Relaxed structures from a DFT study of Au on Ge's site in GeO2 (P3121)

They can include metastable forms and reference structures, such as a clean host or a free molecule. Learned potentials proposed many of the starting structures, and made any amorphous part.

A periodic cell (AuGe23O48, charge +3, atomic moments summing to 1.7 μB), relaxed in DD-RSH-CAM with forces of up to 0.30 eV/Å left:
72
Lattice="-4.9875 -8.6387 0 -9.9751 0 0 0 0 -11.3487" pbc="T T T"
Ge -8.726 -6.308 -11.347
Ge -11.026 -1.966 -11.303
O -6.555 -0.36 -11.338
O -9.344 -4.811 -10.788
O -4.115 -4.639 -10.806
O -1.745 -0.466 -10.81
O -6.245 -2.917 -10.112
O -8.863 -7.444 -10.031
O -11.103 -2.932 -9.869
Ge -5.248 -4.217 -9.564
Au -11.298 -8.562 -9.51
Ge -7.71 -8.626 -9.475
O -8.819 0 -9.463
Ge -10.211 -4.313 -9.4
O -6.205 -5.561 -9.062
O -3.816 -1.19 -8.883
O -11.28 -5.574 -8.843
O -9.25 -0.894 -8.814
O -6.733 -8.103 -8.152
O -9.133 -4.048 -8.066
O -4.357 -3.808 -8.147
Ge -6.06 -6.586 -7.689
O -11.491 -8.12 -7.602
Ge -3.71 -2.33 -7.581
Ge -11.102 -6.374 -7.341
O -4.43 -6.759 -7.146
O -9.47 -6.738 -6.975
O -2.098 -2.59 -7.03
Ge -8.68 -3.303 -6.614
O -7.022 -2.947 -6.606
O -6.892 -5.997 -6.27
O -4.581 -1.675 -6.243
O -12.052 -5.816 -6.06
O -9.566 -1.949 -6.09
Ge -8.457 -6.29 -5.676
Ge -3.717 -6.228 -5.665
Ge -1.267 -1.978 -5.663
Ge -6.087 -1.982 -5.496
O -9.075 -4.594 -5.298
O -1.748 -0.41 -5.172
O -4.327 -4.731 -5.066
O -6.846 -0.498 -5.125
O -13.846 -7.379 -4.396
O -8.63 -7.282 -4.305
O -11.349 -3.113 -4.349
O -5.976 -2.845 -3.999
Ge -10.217 -4.284 -3.838
Ge -7.848 -0.013 -3.812
Ge -2.698 -0.006 -3.798
Ge -5.246 -4.348 -3.682
O -10.968 -5.783 -3.559
O -3.613 -1.4 -3.33
O -8.799 -1.337 -3.258
O -6.381 -5.529 -3.205
O -11.86 -8.14 -2.495
O -9.25 -3.916 -2.487
O -6.757 -8.224 -2.419
O -4.08 -4.058 -2.271
Ge -11.097 -6.677 -2.068
Ge -6.274 -6.667 -1.89
Ge -8.622 -2.402 -1.916
Ge -3.462 -2.348 -1.913
O -4.6 -6.697 -1.464
O -6.989 -2.755 -1.493
O -9.565 -6.941 -1.359
O -1.889 -2.643 -1.325
O -12.023 -5.702 -0.964
Ge -3.707 -5.347 -0.935
O -4.419 -1.894 -0.598
O -7.103 -6.07 -0.515
O -9.413 -1.782 -0.516
Ge -6.105 -1.996 -0.235

A periodic cell (AuGe23O48, charge +2, atomic moments summing to 2.7 μB), relaxed in DD-RSH-CAM with forces of up to 0.30 eV/Å left:
72
Lattice="-4.9875 -8.6387 0 -9.9751 0 0 0 0 -11.3487" pbc="T T T"
Ge -8.635 -6.274 -11.332
Ge -11.027 -1.99 -11.294
O -6.633 -0.4 -11.344
O -9.253 -4.773 -10.784
O -4.082 -4.654 -10.822
O -1.716 -0.483 -10.795
O -6.288 -3.061 -10.157
O -8.708 -7.372 -10.017
O -11.164 -3.04 -9.937
Ge -5.224 -4.279 -9.57
Au -11.671 -8.582 -9.526
Ge -7.677 -8.624 -9.454
Ge -10.192 -4.352 -9.404
O -9.36 -0.086 -9.245
O -6.111 -5.669 -9.081
O -3.73 -1.238 -8.914
O -11.24 -5.595 -8.849
O -9.506 -1.144 -8.715
O -6.757 -8.116 -8.079
O -9.094 -3.985 -8.11
O -4.37 -3.816 -8.148
O -11.694 -8.161 -7.698
Ge -6.061 -6.605 -7.639
Ge -3.705 -2.336 -7.599
Ge -11.141 -6.564 -7.421
O -9.475 -6.758 -7
O -4.463 -6.772 -7.038
O -2.096 -2.6 -7.03
Ge -8.683 -3.286 -6.631
O -7.029 -2.922 -6.601
O -6.935 -5.916 -6.289
O -4.554 -1.695 -6.238
O -11.979 -5.843 -6.1
O -9.573 -1.952 -6.053
Ge -8.495 -6.285 -5.711
Ge -3.631 -6.183 -5.657
Ge -1.281 -1.977 -5.665
Ge -6.083 -1.944 -5.522
O -9.088 -4.578 -5.32
O -1.764 -0.416 -5.154
O -4.266 -4.68 -5.071
O -6.795 -0.449 -5.111
O -13.751 -7.276 -4.332
O -8.61 -7.25 -4.307
O -11.377 -3.108 -4.346
O -5.983 -2.822 -4.015
Ge -10.211 -4.262 -3.878
Ge -12.765 -8.586 -3.792
Ge -7.694 -8.622 -3.787
Ge -5.226 -4.316 -3.711
O -10.913 -5.774 -3.557
O -3.653 -1.34 -3.268
O -6.335 -5.52 -3.232
O -8.786 -1.222 -3.222
O -9.219 -3.846 -2.566
O -11.73 -8.137 -2.495
O -6.725 -8.205 -2.433
O -4.079 -4.03 -2.27
Ge -11.02 -6.651 -2.056
Ge -6.211 -6.655 -1.919
Ge -8.61 -2.355 -1.936
Ge -3.489 -2.32 -1.876
O -4.527 -6.696 -1.517
O -6.992 -2.753 -1.503
O -9.496 -6.914 -1.337
O -1.904 -2.617 -1.332
O -11.972 -5.668 -0.981
Ge -3.662 -5.334 -0.96
O -7.028 -6.033 -0.555
O -4.461 -1.888 -0.567
O -9.419 -1.798 -0.521
Ge -6.143 -2.035 -0.191

A periodic cell (AuGe23O48, charge +1), relaxed in DD-RSH-CAM with forces of up to 0.34 eV/Å left:
72
Lattice="-4.9875 -8.6387 0 -9.9751 0 0 0 0 -11.3487" pbc="T T T"
Ge -8.851 -6.358 -11.319
Ge -1.122 -1.913 -11.324
O -6.655 -0.332 -11.325
O -9.37 -4.831 -10.766
O -4.286 -4.674 -10.792
O -1.795 -0.405 -10.801
O -6.283 -2.905 -10.067
O -9.021 -7.54 -10.027
O -11.239 -2.978 -9.978
Au -11.418 -8.485 -9.467
Ge -5.302 -4.187 -9.475
Ge -7.748 -8.601 -9.441
Ge -10.26 -4.271 -9.393
O -8.628 -1.44 -9.079
O -8.299 -0.115 -9.091
O -6.31 -5.465 -8.907
O -3.732 -1.251 -8.865
O -11.226 -5.541 -8.76
O -6.789 -8.024 -8.138
O -9.183 -3.809 -8.131
O -4.292 -3.811 -8.132
O -11.283 -8.134 -7.583
Ge -6.089 -6.548 -7.579
Ge -8.519 -2.342 -7.554
Ge -3.589 -2.357 -7.548
Ge -10.961 -6.486 -7.323
O -4.423 -6.716 -7.173
O -1.95 -2.605 -7.078
O -9.275 -6.433 -6.983
O -6.914 -2.594 -6.983
O -9.432 -1.7 -6.245
O -6.769 -6.038 -6.063
O -11.957 -5.875 -6.053
O -4.408 -1.762 -6.148
Ge -13.591 -6.28 -5.711
Ge -11.044 -2.011 -5.715
Ge -6.034 -1.967 -5.627
Ge -8.406 -6.174 -5.539
O -1.704 -0.509 -5.166
O -6.692 -0.496 -5.071
O -4.208 -4.832 -4.962
O -8.939 -4.67 -4.9
O -13.842 -7.49 -4.51
O -8.687 -7.42 -4.361
O -11.181 -3.092 -4.382
O -6.093 -2.992 -4.21
Ge -7.836 -0.077 -3.862
Ge -2.746 -0.123 -3.867
Ge -10.186 -4.344 -3.754
Ge -5.311 -4.428 -3.741
O -11.198 -5.686 -3.395
O -3.693 -1.496 -3.355
O -8.795 -1.399 -3.318
O -6.463 -5.566 -3.19
O -6.841 -8.296 -2.453
O -11.961 -8.163 -2.483
O -4.197 -4.099 -2.252
O -9.426 -3.896 -2.277
Ge -11.251 -6.694 -1.998
Ge -6.388 -6.741 -1.906
Ge -8.689 -2.389 -1.903
Ge -3.563 -2.395 -1.905
O -4.71 -6.733 -1.485
O -7.05 -2.732 -1.467
O -9.695 -6.959 -1.337
O -1.979 -2.615 -1.324
Ge -3.847 -5.384 -0.903
O -12.178 -5.8 -0.822
O -4.507 -1.901 -0.596
O -9.506 -1.672 -0.562
O -7.213 -6.212 -0.498
Ge -6.195 -1.956 -0.182

A periodic cell (AuGe23O48, atomic moments summing to 0.9 μB), relaxed in DD-RSH-CAM with forces of up to 0.24 eV/Å left:
72
Lattice="-4.9875 -8.6387 0 -9.9751 0 0 0 0 -11.3487" pbc="T T T"
Ge -11.14 -2.043 -11.335
Ge -6 -1.803 -11.339
O -9.275 -4.817 -10.805
O -1.715 -0.513 -10.791
O -6.288 -0.147 -10.836
O -13.955 -7.925 -10.656
O -4.298 -4.984 -10.749
O -8.663 -7.371 -10.006
O -11.354 -3.157 -10.026
O -6.158 -2.935 -10.037
Ge -10.274 -4.383 -9.473
Ge -5.256 -4.308 -9.49
Au -12.566 -8.472 -9.437
Ge -2.664 0 -9.45
O -11.139 -5.742 -8.861
O -6.353 -5.496 -8.88
O -3.675 -1.272 -8.901
O -9.244 -3.691 -8.266
O -8.967 -0.784 -8.321
O -6.688 -8.133 -8.109
O -4.266 -3.86 -8.142
O -11.274 -8.476 -7.963
Ge -6.131 -6.598 -7.569
Ge -3.648 -2.36 -7.577
Ge -10.935 -6.835 -7.513
Ge -8.7 -2.322 -7.418
O -4.456 -6.764 -7.175
O -9.295 -6.763 -7.016
O -7.063 -2.591 -7.014
O -2.045 -2.615 -6.987
O -11.916 -6.21 -6.222
O -4.53 -1.73 -6.232
O -6.876 -6.041 -6.107
O -9.55 -1.87 -6.008
Ge -13.566 -6.307 -5.745
Ge -6.143 -1.952 -5.688
Ge -8.515 -6.196 -5.593
Ge -1.238 -2.02 -5.586
O -4.166 -4.802 -5.133
O -9.202 -4.699 -5.096
O -6.822 -0.49 -5.107
O -1.8 -0.468 -5.12
O -13.815 -7.425 -4.453
O -6.198 -3.047 -4.364
O -8.736 -7.322 -4.309
O -11.313 -3.089 -4.242
Ge -12.794 -8.636 -3.777
Ge -7.76 -8.636 -3.778
Ge -5.206 -4.346 -3.834
Ge -10.183 -4.29 -3.727
O -6.355 -5.542 -3.344
O -3.76 -1.298 -3.252
O -11.172 -5.59 -3.208
O -8.83 -1.224 -3.13
O -11.795 -8.152 -2.46
O -6.771 -8.171 -2.451
O -4.255 -3.896 -2.461
O -9.152 -3.835 -2.425
Ge -6.201 -6.614 -1.998
Ge -11.14 -6.677 -1.869
Ge -3.588 -2.401 -1.937
Ge -8.601 -2.321 -1.813
O -4.524 -6.714 -1.662
O -1.951 -2.595 -1.425
O -9.524 -6.935 -1.339
O -6.955 -2.391 -1.312
O -7.024 -6.045 -0.589
O -12.063 -6.062 -0.55
O -4.377 -1.759 -0.55
O -9.473 -1.908 -0.388
Ge -3.732 -6.437 -0.153
Ge -8.627 -6.311 -0.006

A periodic cell (AuGe23O48, charge -1), relaxed in DD-RSH-CAM:
72
Lattice="-4.9875 -8.6387 0 -9.9751 0 0 0 0 -11.3487" pbc="T T T"
Ge -8.637 -6.292 -11.345
Ge -11.129 -2.046 -11.325
O -6.294 -0.112 -10.922
O -9.276 -4.801 -10.779
O -1.723 -0.513 -10.805
O -13.972 -7.986 -10.706
O -4.285 -5.011 -10.726
O -6.12 -2.916 -10.073
O -8.654 -7.362 -10.006
O -11.349 -3.155 -10.019
Ge -5.253 -4.293 -9.502
Au -7.619 -0.001 -9.454
Ge -2.663 -0.001 -9.457
Ge -10.245 -4.347 -9.416
O -6.359 -5.481 -8.896
O -3.661 -1.282 -8.911
O -11.119 -5.718 -8.842
O -9.267 -3.626 -8.202
O -8.98 -0.65 -8.195
O -6.712 -8.123 -8.11
O -4.279 -3.846 -8.14
O -11.275 -8.523 -7.991
Ge -10.972 -6.887 -7.551
Ge -6.14 -6.59 -7.59
Ge -3.648 -2.352 -7.572
Ge -8.718 -2.164 -7.441
O -4.477 -6.712 -7.179
O -9.335 -6.84 -7.012
O -7.087 -2.589 -7.019
O -2.048 -2.613 -6.973
O -11.923 -6.239 -6.237
O -4.536 -1.727 -6.232
O -6.912 -6.037 -6.141
O -9.514 -1.974 -5.911
Ge -13.571 -6.309 -5.757
Ge -6.165 -1.949 -5.719
Ge -8.547 -6.224 -5.622
Ge -1.21 -2.049 -5.571
O -4.147 -4.796 -5.131
O -9.23 -4.741 -5.089
O -6.813 -0.485 -5.099
O -1.766 -0.486 -5.115
O -13.827 -7.427 -4.462
O -6.188 -3.032 -4.374
O -8.72 -7.341 -4.32
O -11.336 -3.107 -4.212
Ge -12.803 -8.638 -3.784
Ge -7.73 -8.638 -3.786
Ge -5.2 -4.331 -3.847
Ge -10.19 -4.306 -3.718
O -6.345 -5.531 -3.352
O -3.731 -1.297 -3.252
O -11.176 -5.605 -3.191
O -8.838 -1.212 -3.108
O -11.802 -8.154 -2.468
O -6.755 -8.152 -2.454
O -4.245 -3.893 -2.475
O -9.137 -3.84 -2.434
Ge -6.196 -6.593 -1.995
Ge -3.561 -2.408 -1.945
Ge -11.152 -6.69 -1.847
Ge -8.584 -2.327 -1.81
O -4.524 -6.681 -1.654
O -1.928 -2.603 -1.422
O -9.523 -6.915 -1.337
O -6.937 -2.399 -1.327
O -7.036 -6.029 -0.593
O -4.35 -1.779 -0.561
O -12.074 -6.053 -0.546
O -9.465 -1.925 -0.387
Ge -13.704 -6.478 -0.124
Ge -5.984 -1.747 -0.015

A periodic cell (AuGe23O48, charge -2, atomic moments summing to 0.9 μB), relaxed in DD-RSH-CAM with forces of up to 0.11 eV/Å left:
72
Lattice="-4.9875 -8.6387 0 -9.9751 0 0 0 0 -11.3487" pbc="T T T"
Ge -3.711 -5.998 -11.296
Ge -11.03 -2.123 -11.275
O -4.386 -4.401 -11.028
O -1.567 -0.551 -10.765
O -9.23 -4.843 -10.744
O -6.119 -2.459 -10.061
O -8.667 -7.427 -10.04
O -11.25 -3.23 -9.97
O -4.038 -6.707 -9.801
Ge -5.29 -3.925 -9.632
Ge -7.562 -8.608 -9.488
Ge -10.237 -4.508 -9.374
Au -13.658 -8.577 -9.298
O -6.37 -5.159 -9.03
O -8.887 -1.869 -8.968
O -11.275 -5.794 -8.926
O -3.494 -1.235 -8.815
O -6.565 -7.911 -8.287
O -4.238 -3.753 -8.259
O -11.892 -8.437 -8.101
O -9.308 -4.244 -7.936
Ge -6.164 -6.317 -7.754
Ge -11.266 -6.941 -7.619
Ge -8.644 -2.687 -7.518
Ge -3.568 -2.358 -7.522
O -9.63 -7.103 -7.03
O -4.636 -6.628 -7.038
O -6.991 -2.825 -7.013
O -2.027 -2.758 -6.863
O -7.181 -5.886 -6.425
O -12.031 -6.17 -6.237
O -4.545 -1.728 -6.244
O -9.427 -2.085 -6.079
Ge -8.719 -6.343 -5.789
Ge -6.175 -1.995 -5.753
Ge -3.668 -6.256 -5.678
Ge -11.044 -2.241 -5.514
O -6.911 -0.52 -5.285
O -9.383 -4.941 -5.059
O -4.174 -4.713 -5.088
O -1.575 -0.646 -5.087
O -8.558 -7.451 -4.472
O -13.85 -7.415 -4.4
O -6.189 -2.968 -4.319
O -11.249 -3.276 -4.153
Ge -7.827 -0.067 -3.891
Ge -5.185 -4.249 -3.77
Ge -2.589 -0.049 -3.829
Ge -10.251 -4.601 -3.586
O -8.805 -1.347 -3.255
O -3.578 -1.337 -3.268
O -6.203 -5.533 -3.246
O -11.179 -5.872 -2.972
O -11.713 -8.338 -2.66
O -6.664 -8.14 -2.468
O -9.086 -3.976 -2.439
O -4.21 -3.827 -2.425
Ge -6.099 -6.614 -1.904
Ge -8.557 -2.422 -1.917
Ge -3.536 -2.349 -1.87
Ge -11.229 -7.098 -1.54
O -6.93 -2.452 -1.353
O -9.493 -7.009 -1.328
O -4.498 -6.762 -1.318
O -1.942 -2.654 -1.309
O -7.03 -6.043 -0.572
O -4.366 -1.577 -0.59
O -12.069 -5.936 -0.531
O -9.449 -1.888 -0.539
O -11.471 -8.467 -0.175
Ge -6.058 -1.48 -0.178
Ge -8.636 -6.331 -0.021

A periodic cell (AuGe23O48, charge -3), relaxed in DD-RSH-CAM with forces of up to 0.19 eV/Å left:
72
Lattice="-4.9875 -8.6387 0 -9.9751 0 0 0 0 -11.3487" pbc="T T T"
Ge -8.489 -6.448 -11.258
Ge -3.717 -6.266 -11.171
Ge -10.923 -1.898 -11.193
O -1.96 -0.473 -11.191
O -4.332 -4.646 -10.877
O -9.18 -4.941 -10.776
O -11.307 -3.301 -10.208
O -6.152 -2.613 -10.143
O -8.264 -7.366 -9.845
O -4.135 -7.162 -9.808
Ge -5.272 -4.003 -9.581
Ge -10.225 -4.425 -9.512
O -10.426 -1.02 -9.478
Ge -2.126 -0.053 -9.473
O -11.212 -5.684 -8.869
O -6.357 -5.187 -8.907
O -3.281 -1.227 -8.872
Au -8.705 -0.301 -8.836
O -9.197 -3.768 -8.281
O -4.3 -3.659 -8.188
O -11.91 -8.372 -8.135
O -6.604 -7.933 -7.977
Ge -11.243 -6.892 -7.63
Ge -6.195 -6.325 -7.616
Ge -8.595 -2.29 -7.597
Ge -3.51 -2.268 -7.558
O -9.62 -7.063 -7.025
O -4.594 -6.551 -7.011
O -6.992 -2.723 -7.028
O -2.042 -2.817 -6.834
O -7.182 -5.85 -6.267
O -4.498 -1.599 -6.286
O -11.993 -6.186 -6.22
O -9.428 -2.093 -6.067
Ge -6.105 -1.955 -5.769
Ge -8.736 -6.365 -5.724
Ge -3.627 -6.221 -5.647
Ge -11.043 -2.268 -5.519
O -6.903 -0.511 -5.277
O -4.089 -4.668 -5.076
O -1.587 -0.672 -5.115
O -9.472 -5.006 -4.993
O -8.604 -7.507 -4.442
O -13.785 -7.386 -4.373
O -6.076 -2.937 -4.343
O -11.259 -3.281 -4.141
Ge -7.771 -0.047 -3.852
Ge -2.563 -0.068 -3.839
Ge -5.07 -4.195 -3.733
Ge -10.286 -4.596 -3.506
O -6.083 -5.489 -3.231
O -8.784 -1.302 -3.219
O -3.539 -1.324 -3.212
O -11.162 -5.854 -2.8
O -11.606 -8.327 -2.662
O -6.516 -8.115 -2.607
O -9.072 -3.952 -2.447
O -4.022 -3.837 -2.432
Ge -6.014 -6.624 -1.923
Ge -8.541 -2.412 -1.898
Ge -3.322 -2.367 -1.838
O -6.867 -2.538 -1.485
Ge -11.164 -7.172 -1.429
O -1.702 -2.572 -1.356
O -4.437 -6.875 -1.31
O -9.441 -7.122 -1.17
O -6.97 -6.03 -0.63
O -4.32 -1.778 -0.583
O -12.058 -6.119 -0.359
O -9.282 -1.869 -0.439
Ge -6.003 -1.628 -0.255
O -11.446 -8.626 -0.176

A periodic cell (AuGe23O48, charge +1, atomic moments summing to 1.7 μB), relaxed in DD-RSH-CAM with forces of up to 0.18 eV/Å left:
72
Lattice="-4.9875 -8.6387 0 -9.9751 0 0 0 0 -11.3487" pbc="T T T"
Ge -8.614 -6.312 -11.347
Ge -11.08 -2.047 -11.295
O -7.296 -0.636 -11.25
O -4.226 -4.501 -10.908
O -9.203 -4.813 -10.752
O -1.648 -0.503 -10.76
O -8.694 -7.414 -10.027
O -13.072 -6.776 -10.025
O -6.244 -2.977 -10.028
O -11.176 -3.118 -9.946
Ge -5.197 -4.242 -9.481
Ge -2.664 -0.012 -9.451
Au -12.775 -8.621 -9.402
Ge -10.175 -4.407 -9.383
O -6.102 -5.636 -9.045
O -11.168 -5.742 -8.892
O -8.349 -1.714 -8.924
O -3.708 -1.256 -8.896
O -6.651 -8.157 -8.138
O -4.236 -3.827 -8.127
O -9.256 -4.016 -7.977
O -12.262 -8.09 -7.635
Ge -6.11 -6.613 -7.603
Ge -3.623 -2.325 -7.544
Ge -11.246 -6.679 -7.431
Ge -8.527 -2.548 -7.427
O -9.63 -7.064 -6.969
O -4.513 -6.737 -7.012
O -2.01 -2.584 -7.023
O -6.955 -2.799 -6.796
O -7.077 -6.04 -6.313
O -9.471 -1.745 -6.232
O -4.505 -1.687 -6.212
O -12.001 -5.859 -6.116
Ge -8.658 -6.353 -5.728
Ge -11.089 -1.967 -5.689
Ge -3.649 -6.193 -5.627
Ge -6.078 -1.957 -5.574
O -9.206 -4.792 -5.244
O -4.264 -4.685 -5.069
O -1.704 -0.457 -5.127
O -6.731 -0.44 -5.093
O -11.209 -3.054 -4.355
O -8.673 -7.362 -4.328
O -13.744 -7.332 -4.333
O -6.129 -2.915 -4.144
Ge -10.21 -4.375 -3.915
Ge -12.747 -8.628 -3.788
Ge -2.676 -0.004 -3.783
Ge -5.2 -4.277 -3.687
O -11.145 -5.731 -3.441
O -6.196 -5.591 -3.209
O -8.759 -1.291 -3.245
O -3.693 -1.278 -3.224
O -9.297 -3.969 -2.504
O -6.674 -8.197 -2.435
O -11.814 -8.149 -2.41
O -4.231 -3.873 -2.301
Ge -11.055 -6.661 -2.01
Ge -8.687 -2.458 -1.985
Ge -6.116 -6.676 -1.879
Ge -3.655 -2.303 -1.847
O -7.062 -2.804 -1.486
O -9.51 -6.956 -1.33
O -4.495 -6.864 -1.253
O -2.073 -2.587 -1.262
O -11.896 -5.741 -0.787
O -9.476 -1.876 -0.561
O -4.666 -1.611 -0.6
O -7.007 -6.054 -0.549
Ge -3.521 -5.885 -0.252
Ge -6.236 -2.133 -0.161

A periodic cell (AuGe23O48, charge +3), relaxed in DD-RSH-CAM with forces of up to 0.23 eV/Å left:
72
Lattice="-4.9875 -8.6387 0 -9.9751 0 0 0 0 -11.3487" pbc="T T T"
Ge -10.948 -1.902 -11.25
O -6.368 -0.248 -11.043
O -9.234 -4.705 -10.815
O -4.043 -4.542 -10.823
O -1.622 -0.389 -10.75
O -8.743 -7.312 -10.04
O -6.129 -2.888 -10.045
O -11.03 -2.928 -9.862
Au -7.848 -0.211 -9.897
Ge -7.756 -8.601 -9.498
Ge -5.17 -4.228 -9.533
Ge -10.195 -4.383 -9.427
O -11.257 -5.69 -9.072
O -6.166 -5.563 -9.097
O -3.716 -1.307 -9.004
O -9.508 -0.167 -8.722
O -11.862 -8.37 -8.311
O -9.857 -1.224 -8.317
O -6.891 -8.069 -8.103
O -4.259 -3.858 -8.125
O -9.172 -4.144 -8.045
Ge -11.253 -6.807 -7.762
Ge -6.24 -6.536 -7.674
Ge -3.674 -2.327 -7.61
O -9.691 -7.073 -7.046
O -4.682 -6.791 -7.006
O -2.079 -2.575 -7.001
Ge -8.667 -3.432 -6.59
O -7.024 -2.996 -6.601
O -12.084 -6.112 -6.423
O -7.24 -5.864 -6.429
O -4.569 -1.68 -6.282
O -9.537 -2.054 -6.053
Ge -8.743 -6.402 -5.801
Ge -3.67 -6.245 -5.733
Ge -1.246 -1.995 -5.626
Ge -6.073 -1.996 -5.537
O -9.189 -4.667 -5.302
O -6.837 -0.505 -5.169
O -4.11 -4.694 -5.085
O -1.646 -0.399 -5.143
O -13.714 -7.284 -4.353
O -8.672 -7.321 -4.362
O -11.336 -3.086 -4.278
O -5.901 -2.853 -4.029
Ge -12.723 -8.583 -3.808
Ge -7.638 -8.597 -3.819
Ge -10.146 -4.208 -3.779
Ge -5.074 -4.311 -3.729
O -10.891 -5.712 -3.514
O -3.541 -1.367 -3.317
O -6.176 -5.511 -3.234
O -8.717 -1.21 -3.166
O -11.7 -8.129 -2.491
O -9.151 -3.76 -2.456
O -6.71 -8.142 -2.442
O -3.954 -3.998 -2.26
Ge -10.987 -6.639 -2.05
Ge -6.163 -6.614 -1.899
Ge -3.34 -2.295 -1.898
Ge -8.493 -2.269 -1.831
O -9.448 -6.896 -1.361
O -4.509 -6.69 -1.365
O -6.873 -2.56 -1.347
O -1.744 -2.562 -1.312
O -11.934 -5.677 -0.95
Ge -3.614 -5.303 -0.923
O -7.008 -5.954 -0.567
O -4.266 -1.738 -0.586
O -9.264 -1.598 -0.36
Ge -5.903 -1.887 -0.082
Ge -8.616 -6.218 -0.011

A periodic cell (AuGe23O48, charge +3, atomic moments summing to 3.5 μB), relaxed in DD-RSH-CAM with forces of up to 0.13 eV/Å left:
72
Lattice="-4.9875 -8.6387 0 -9.9751 0 0 0 0 -11.3487" pbc="T T T"
Ge -8.719 -6.308 -11.337
O -6.461 -0.459 -11.336
Ge -11.037 -2.03 -11.235
O -4.197 -4.516 -10.888
O -9.349 -4.826 -10.766
O -1.74 -0.512 -10.775
O -6.266 -2.951 -10.055
O -8.845 -7.458 -10.036
O -11.177 -3.045 -9.85
O -13.957 -8.245 -9.723
Ge -7.713 -8.637 -9.453
Ge -5.244 -4.266 -9.522
Ge -10.24 -4.404 -9.352
Au -6.298 -0.026 -9.439
O -6.173 -5.63 -9.066
O -9.192 -0.589 -9.083
O -3.847 -1.198 -8.887
O -11.24 -5.709 -8.822
O -6.74 -8.125 -8.125
O -9.1 -3.983 -8.11
O -4.351 -3.817 -8.133
O -11.566 -8.256 -7.602
Ge -6.058 -6.616 -7.647
Ge -3.717 -2.326 -7.57
Ge -11.109 -6.625 -7.339
O -4.433 -6.768 -7.114
O -9.421 -6.726 -6.988
O -2.098 -2.577 -7.042
Ge -8.682 -3.281 -6.634
O -7.022 -2.929 -6.607
O -6.883 -5.966 -6.256
O -4.569 -1.681 -6.221
O -11.99 -5.875 -6.074
O -9.566 -1.938 -6.073
Ge -8.458 -6.275 -5.677
Ge -3.656 -6.222 -5.672
Ge -1.272 -1.972 -5.669
Ge -6.098 -1.943 -5.507
O -9.064 -4.572 -5.299
O -1.754 -0.404 -5.178
O -4.273 -4.714 -5.08
O -6.86 -0.477 -5.088
O -13.818 -7.321 -4.353
O -11.361 -3.106 -4.352
O -8.605 -7.246 -4.281
O -5.963 -2.818 -4.008
Ge -10.216 -4.282 -3.879
Ge -12.844 -8.622 -3.78
Ge -7.671 -8.62 -3.798
Ge -5.228 -4.326 -3.728
O -10.96 -5.779 -3.565
O -3.605 -1.364 -3.304
O -6.361 -5.497 -3.216
O -8.836 -1.282 -3.197
O -11.862 -8.123 -2.456
O -9.282 -3.911 -2.499
O -6.724 -8.201 -2.429
O -4.08 -4.024 -2.278
Ge -11.092 -6.647 -2.073
Ge -6.263 -6.639 -1.908
Ge -8.683 -2.407 -1.904
Ge -3.448 -2.335 -1.917
O -4.589 -6.668 -1.472
O -7.039 -2.802 -1.5
O -9.588 -6.968 -1.324
O -1.892 -2.637 -1.3
O -12.025 -5.686 -0.953
Ge -3.704 -5.313 -0.951
O -4.453 -1.858 -0.619
O -7.105 -6.055 -0.535
O -9.407 -1.864 -0.433
Ge -6.081 -2.212 -0.24

A periodic cell (AuGe23O48, charge +2, atomic moments summing to 0.9 μB), relaxed in DD-RSH-CAM with forces of up to 0.18 eV/Å left:
72
Lattice="-4.9875 -8.6387 0 -9.9751 0 0 0 0 -11.3487" pbc="T T T"
Ge -8.645 -6.294 -11.339
Ge -11.029 -2.041 -11.271
O -9.29 -4.809 -10.782
O -4.095 -4.635 -10.823
O -1.683 -0.514 -10.78
O -6.242 -2.933 -10.158
O -8.723 -7.404 -10.028
O -11.178 -3.077 -9.896
Ge -5.241 -4.207 -9.585
Au -11.727 -8.56 -9.479
Ge -7.656 -8.627 -9.46
Ge -10.225 -4.418 -9.392
O -6.176 -5.565 -9.083
O -9.116 -0.119 -9.139
O -11.239 -5.698 -8.854
O -3.737 -1.215 -8.904
O -9.436 -1.19 -8.734
O -4.365 -3.799 -8.158
O -6.696 -8.091 -8.126
O -9.126 -4.057 -8.092
Ge -6.063 -6.551 -7.672
O -11.845 -8.142 -7.592
Ge -3.7 -2.326 -7.593
Ge -11.162 -6.612 -7.368
O -4.471 -6.725 -7.06
O -9.484 -6.832 -6.986
O -2.091 -2.594 -7.034
Ge -8.676 -3.324 -6.637
O -7.027 -2.927 -6.626
O -6.961 -5.893 -6.329
O -4.559 -1.683 -6.241
O -11.975 -5.782 -6.089
O -9.559 -1.986 -6.059
Ge -8.5 -6.302 -5.723
Ge -3.627 -6.169 -5.668
Ge -1.266 -1.989 -5.666
Ge -6.091 -1.946 -5.534
O -9.085 -4.603 -5.321
O -1.73 -0.415 -5.176
O -4.267 -4.675 -5.067
O -6.83 -0.473 -5.107
O -13.753 -7.273 -4.349
O -8.591 -7.256 -4.309
O -11.363 -3.108 -4.344
O -5.992 -2.826 -4.033
Ge -10.196 -4.264 -3.877
Ge -12.788 -8.591 -3.791
Ge -7.664 -8.627 -3.809
Ge -5.224 -4.309 -3.709
O -10.918 -5.761 -3.543
O -3.603 -1.371 -3.32
O -6.338 -5.512 -3.234
O -8.823 -1.205 -3.192
O -9.186 -3.84 -2.583
O -11.723 -8.14 -2.52
O -6.715 -8.202 -2.441
O -4.083 -4.014 -2.268
Ge -11.031 -6.657 -2.055
Ge -6.218 -6.648 -1.926
Ge -8.598 -2.353 -1.92
Ge -3.477 -2.307 -1.892
O -4.54 -6.683 -1.501
O -6.968 -2.738 -1.514
O -9.505 -6.93 -1.343
O -1.905 -2.639 -1.323
O -11.984 -5.678 -0.975
Ge -3.67 -5.321 -0.957
O -7.039 -6.04 -0.554
O -4.438 -1.805 -0.598
O -9.414 -1.882 -0.475
Ge -6.132 -1.935 -0.234
O -6.748 -0.371 -0.012
